ordered In0.5Ga0.5N (space group R3m) | PBE0@PBE | calculated widest gap near the Fermi level 1.831 eV | calculated gap between filled and empty levels 1.831 eV [observed: In0.5Ga0.5N (alloy, wurtzite, P63mc): band gap 1.75 eV (film, 295 K, optical absorption)]
Ruddlesden-Popper Ba2PbO4 (space group I4/mmm), (001) facet, film thickness 6.6 Å | PBE+D3 | calculated band gap 1.64 eV [observed: bulk Ba2PbO4 (I4/mmm): band gap 1.45 eV (powder, diffuse reflectance)]
hexagonal GaN, (10-10) facet, film thickness 5.5 Å | DFT-r2SCAN | ionization potential 5.99 eV [observed: GaN (P63mc): ionisation energy 7.5 eV (p-type; sum of electron affinity and band gap)]
NaAuF4 (space group I4/mcm) | DFT-PBEsol | density 5.880 g/cm³ | mean distance to the nearest neighbour 2.018 Å | lattice constant a 5.653 Å | lattice constant c 10.46 Å | mean distance from Na to its 8 nearest neighbours 2.443 Å [observed: density 5.88 g/cm³ (KBrF4 type, powder, X-ray density), a = 5.64, c = 10.49 Å (KBrF4 type, X-ray powder diffraction)]
PbSi5C6 (space group P31m), (10-10) facet, film thickness 14.4 Å | DFT (LDA) (remark: doubtful: it includes the strain energy of another functional's geometry) | surface energy 2.59 J/m²
TaAs2 (space group C2/m), (001) facet, film thickness 13.5 Å | DFT-PBEsol | mean distance to the nearest neighbour 2.567 Å | distance between the film's outermost nuclei 11.90 Å | shortest distance between two atoms 2.441 Å
LiBiCl6 (space group R-3), Ni substituting for Li, 1-in-4 replacement | DFT-PBEsol | calculated gap between filled and empty levels 0.000 eV
Nb2O5, neutral O vacancy defect (site 4 of 5) in a sheet, 28-atom supercell | DFT-PBEsol (remark: doubtful: the moment doesn't fit the electron count, so bands are partly filled on this k-mesh) | net spin moment of the cell 1.556 μB | largest spin moment on one atom 0.511 μB
ZrTiSiGe (space group P21/m) | DFT-PBE (remark: doubtful: it includes the strain energy of another functional's geometry) | formation energy -0.74 eV per atom
w-AlN | DFT-PBEsol | calculated smallest direct gap 4.063 eV [observed: band gap 6.2 eV (adamantine, 300 K)]
monoclinic Ga2Se3, neutral Ga vacancy defect (site 2 of 2), selenium-rich, 30 atoms/cell | PET-OMat-S (machine-learned potential) | formation energy 1.26 eV
PdZn (space group R-3m) | DFT (LDA) | density of states within about 0.4 eV of the Fermi level 0.376 states/eV per atom
NiTeSe (space group P3m1), (11-20) facet, film thickness 3.7 Å | r2SCAN+rVV10 (remark: doubtful: it includes the strain energy of another functional's geometry) | surface energy 0.59 J/m²
In2AlGaO6 (space group R3) | RPBE (remark: doubtful: it includes the strain energy of another functional's geometry) | formation energy -1.72 eV per atom
LaLuO3 (space group P3m1), (11-20) surface, 7.5 Å film | DFT-PBE | ionization potential 4.17 eV
InBP2 (space group P3m1), Ge substituting for In, 1-in-9 replacement | DFT (LDA) | density of states within about 0.4 eV of the Fermi level 0.183 states/eV per atom